Computed values

revPBE run on dhcp Al in P63/mmc, no. 194, +3% biaxial strain in the (0001) plane, other dimensions held finished: lowest zone-center optical phonon frequency (negative if imaginary) = 70.05 1/cm
SevenNet-0 (machine-learned potential) run on orthorhombic InGaNSb in Pmm2, no. 25 (remark: doubtful: it relaxed to a cell whose proportions differ from the given one's by over 8%) finished: enthalpy of formation = 0.09 eV/atom
RPBE run on tetragonal Hf2MnCo in I4/mmm, no. 139 (remark: doubtful: it includes the strain energy of another functional's geometry) finished: ΔE relative to the P4/mmm ordered structure (33% unlike pairs) = 15.06 meV atom⁻¹
GGA-PBEsol run on orthorhombic BaTiO3 in Amm2, no. 38, -2.4% biaxial strain in the (001) plane finished: lowest zone-center optical phonon frequency (negative if imaginary) = 170.1 1/cm, ⟨ε∞⟩ = 6.062, orientationally averaged refractive index in the long-wavelength limit = 2.462; vs expt.: unstrained BaTiO3 (P4mm): electronic permittivity 5.76 (approximate, square of visible refractive index 2.4); unstrained BaTiO3 (orthorhombic, Amm2): refractive index 2.395 (at 589 nm, least principal value)
GGA-PBEsol run on trigonal AgCuAl in P3m1, no. 156 finished: cell volume per atom = 14.5 Å³/atom
PBE0 run on CaPbTi2O6 in I4mm finished: calculated direct band gap = 4.673 eV
GGA-PBEsol run on VSe2, sheet finished: CBM depth below vacuum = 5.47 eV
SevenNet-0 (machine-learned potential) run on Li2CuO2 in C2/c finished: cell volume per atom = 10.7 Å³/atom; vs expt.: Li2CuO2 (Immm): volume 9.80 Å³/atom (diffraction)
PW91 run on InAlPSb in P3m1 finished: calculated band gap Eg = 0.00 eV
MEAM (force field) run on trigonal NiAl2 in P-3m1, no. 164, +1.5% biaxial strain in the (0001) plane, other dimensions held finished: lowest zone-center optical phonon frequency (negative if imaginary) = 202.8 1/cm
PBE+D3(BJ) run on NaCl-type NaH (remark: without LO-TO splitting) finished: highest Γ-point phonon frequency = 564 1/cm; vs expt.: highest zone-centre phonon 500.3 cm⁻¹ (powder, zone-centre TO phonon)
LDA run on trigonal WSTe in P-3m1, no. 164 finished: cell volume per atom = 20.4 Å³/atom
GGA-PBE run on trigonal WGeSi2O8 in P3, no. 143 finished: cell volume per atom = 18.5 Å³/atom
revPBE run on Ba2HgSnH8 in P4mm finished: density of states within about 0.4 eV of the Fermi energy = 0.095 states/eV per atom
LDA run on AlB3As4 in Imm2 (remark: doubtful) finished: density of states within about 0.2 eV of the Fermi energy = 0.050 states/eV per atom
GGA-PBE run on monoclinic SrCaZn4Bi4 in P2/m, no. 10 (remark: doubtful) finished: density of states within about 0.2 eV of the Fermi energy = 0.067 states/eV per atom
LDA run on trigonal InGa7P8 in P3m1, no. 156, +1% biaxial strain in the (0001) plane finished: cell volume per atom = 20.6 Å³/atom
MACE-MPA-0 (machine-learned potential) run on CuZnSn2O6 in R3 finished: lowest zone-center optical phonon frequency (negative if imaginary) = 104.4 1/cm
HSEsol run on rhombohedral GaAl4PAs4 in R3m, no. 160, -1% biaxial strain in the (0001) plane finished: calculated band gap Eg = 1.80 eV
HSE run on alpha-GeTe, -0.8% biaxial strain in the (10-10) plane finished: calculated direct band gap = 0.620 eV
SevenNet-l3i5 (machine-learned potential) run on rhombohedral HfTi4N5 in R-3m, no. 166 (remark: without LO-TO splitting) finished: highest Γ-point phonon frequency = 562 1/cm
GGA-PBEsol run on rhombohedral HfW4C5 in R-3m, no. 166 finished: enthalpy of formation = -0.08 eV/atom
SevenNet-0 (machine-learned potential) run on tetragonal SrS2 in I4/mcm, no. 140 finished: modulus of rigidity (Hill average) = 14.77 GPa, E_VRH = 39.63 GPa, single-crystal elastic constant C11 = 65.81 GPa, single-crystal elastic constant C12 = 42.20 GPa, single-crystal elastic constant C13 = 24.73 GPa, single-crystal elastic constant C33 = 62.45 GPa
GGA-PBE run on Nb2GeSn in P3m1 finished: density of states within about 0.2 eV of the Fermi energy = 0.971 states/eV per atom
PET-OMat-S (machine-learned potential) run on tetragonal NiRu in P4/mmm, no. 123, on the lattice of NiFe finished: modulus of rigidity (Hill average) = 161.8 GPa, E_VRH = 428.4 GPa, single-crystal elastic constant C11 = 604.7 GPa, single-crystal elastic constant C12 = 299.1 GPa, single-crystal elastic constant C13 = 335.9 GPa, single-crystal elastic constant C33 = 501.5 GPa
HSE06@PBE run on AlAs, 2D sheet finished: calculated direct band gap = 3.076 eV
r²SCAN run on tetragonal MnCoPt3Ni3 in P-4m2, no. 115 finished: density of states within about 0.2 eV of the Fermi energy = 0.610 states/eV per atom, spin polarization near EF = -53.53 %, highest spin magnetic moment among all atomic sites = 3.960 μ_B
GGA-PBEsol run on hexagonal TaWMoP3 in P-6m2, no. 187 finished: density of states within about 0.4 eV of the Fermi energy = 0.406 states/eV per atom
CHGNet 0.3.0 (machine-learned potential) run on Ti8Al4CN3 in P-3m1, +2% biaxial strain in the (0001) plane finished: cell volume per atom = 13.7 Å³/atom
GGA-PBE run on GaAl4Sb5 in R3m, +1.5% biaxial strain in the (0001) plane, other dimensions held finished: mean nearest-neighbour distance = 2.712 Å, shortest Al–neighbor distance in the first coordination shell = 2.710 Å, first-shell Al bond distance (max.) = 2.729 Å
GGA-PBE run on hexagonal Mo5Si3, -1% uniaxial strain along [0001] finished: cell volume per atom = 14.5 Å³/atom; vs expt.: unstrained Mo5Si3 (I4/mcm): volume 14.17 Å³/atom (diffraction)
EAM (force field) run on monoclinic Co3Cu in C2/m, no. 12 finished: cell volume per atom = 11.3 Å³/atom